First-principles data

Q: What does r2SCAN+D3(BJ) give for monoclinic CuSe$_2$O$_5$ [C2/c, no. 15] (under biaxial strain of +1.5% in the (010) plane, other dimensions fixed) (remark: not the ground state; doubtful)?
A: The maximum local spin moment is 0.647 Bohr magnetons and the strain energy per atom is 0.537 meV/atom.
Measurements on unstrained CuSe2O5 (monoclinic, C2/c) find an ordered moment of 0.52 μB (single crystal, for Cu, 6 K, single-crystal neutron diffraction).

Q: What does PBE give for wurtzite CdS [P63mc]?
A: The Voigt–Reuss–Hill shear modulus is 17.27 GPa, the Young's modulus (Voigt–Reuss–Hill average) is 46.76 GPa, the elastic constant C$_{11}$ is 77.89 GPa, the elastic constant C$_{12}$ is 44.45 GPa and the elastic constant C$_{13}$ is 37.28 GPa.
Experiment gives it a shear modulus of 15 GPa, a Young's modulus of 42 GPa (hexagonal, polycrystal, 293 K), a C11 of 90.7 GPa, a C12 of 54 GPa (greenockite, single crystal, 298 K) and a C13 of 51 GPa.

Q: What does GW (G0W0 from PBEsol) give for orthorhombic ordered Ge$_{0.5}$Si$_{0.5}$O$_2$ [Cmmm, no. 65] ((100)-plane biaxial strain: -0.5%)?
A: The calculated bandgap energy is 5.25 eV.

Task: estimate the PBE result for a freestanding sheet of In$_3$Ga$_3$S$_2$Se$_4$.
Answer: E$_{vac}$ − E$_{CBM}$ 3.93 eV

Q: What does r2SCAN give for orthorhombic FePI [Pmn2$_1$, no. 31] (constrained to the FeAsI lattice) (remark: without LO-TO splitting)?
A: The highest phonon wavenumber at q = 0 (without LO–TO splitting) is 359 cm⁻¹.

Q: What does GFN1-xTB (tight binding) give for CuPt-ordered GaP$_{0.5}$As$_{0.5}$ [R3m, no. 160] (remark: without LO-TO splitting)?
A: The highest phonon wavenumber at q = 0 (without LO–TO splitting) is 303 cm⁻¹.

Q: What does PBE0@PBE give for orthorhombic RbAuSe (rubidium gold selenide) [Cmcm, no. 63]?
A: The calculated minimum direct energy gap is 3.513 eV.

Q: What does r2SCAN give for trigonal NaAgBr$_2$ (sodium silver bromide) [P3m1, no. 156]?
A: The enthalpy of formation is -1.22 eV atom⁻¹.

Q: What does PBE give for tetragonal YAu$_2$P$_2$ (yttrium gold phosphide) [I4/mmm, no. 139]?
A: The ρ × λ parallel to the c axis is 6.673 10⁻¹⁶ Ω m².

Q: What does PBEsol give for monoclinic Bi$_2$ZrWO$_8$ (bismuth zirconium tungsten oxide) [C2, no. 5] ((010)-plane biaxial strain: -2.4%)?
A: The CBM effective mass is 0.86 m_0.

Q: What does PBE give for rhombohedral TaV$_2$MoO$_6$ (tantalum vanadium molybdenum oxide) [R3, no. 146] (under uniaxial strain of +1% in the [0001] direction, other dimensions fixed)?
A: The near-Fermi-level density of states (DOS, window half-width ≈ 0.2 eV) is 0.449 states/eV per atom, the spin polarization near the Fermi level is 75.19 %, the maximum local spin moment is 1.484 Bohr magnetons, the strain energy per atom is 1.100 meV/atom and the uniaxial stress (tension positive) is 3.802 GPa.

Task: estimate the PBE result for trigonal SrCa$_2$F$_6$ (strontium calcium fluoride) [P$\bar{3}$m1, no. 164] (remark: without LO-TO splitting).
Answer: highest phonon wavenumber at q = 0 (without LO–TO splitting) 387 cm⁻¹

Q: What does MACE-MPA-0 (machine-learned potential) give for Hf3Nb3C5 [Cm] (-3% biaxial strain in the (100) plane)?
A: The average volume per atom is 12.4 A^3/atom.

Task: estimate the PBE result for monoclinic ordered Si$_{0.5}$Ge$_{0.5}$ [P2$_1$/m, no. 11] ((001)-plane biaxial strain: +2.4%).
Answer: average volume per atom 22.9 A^3/atom

Task: estimate the PBE+D3(BJ) result for Ag2H2PCl [Amm2].
Answer: cell length a 3.553 angstrom, b lattice parameter 4.095 angstrom, c 12.48 angstrom, mass per unit volume 5.199 g/cm³, nearest-neighbor distance averaged over all atoms 1.991 angstrom and shortest center-to-vertex distance in the Ag coordination polyhedron 2.047 angstrom

Task: estimate the AM05 result for rhombohedral Hf$_2$Pb$_3$C$_3$Sn$_2$ [R3m, no. 160].
Answer: average volume per atom 21.1 A^3/atom